formula	symmetry	system	method	calculated lowest direct bandgap [eV]	lab value
NbTaO5	#6	+2% [001] uniaxial strain, lateral dimensions fixed	HSE06@PBE	4.321	-
Al2YLaO6	#121	under an applied pressure of 1.5 GPa	HSE06+D3(BJ)-ATM	5.160	-
Al3P2As	#156	+1% axial strain in the [0001] direction	GGA-PBEsol	2.374	-
hexagonal BiNa3	#194	-	r²SCAN	0.299	BiNa3 (P63/mmc): band gap 0.3 eV (film, 2 layers, 5 K, scanning tunnelling spectroscopy)
ZrSiO4	#216	-	B3LYP	6.670	-
YLaH6O6	#174	(0001) in-plane biaxial strain of +2.4%, no out-of-plane cell relaxation	r²SCAN	4.168	-
GaInSe2	-	two-dimensional crystal, uniaxial strain εyy = +1.6%, y in-plane and ⊥ shortest lattice vector	HSE06+D3(BJ)	2.185	-
HfSi2O6	#21	-	HSE06@PBE	6.967	-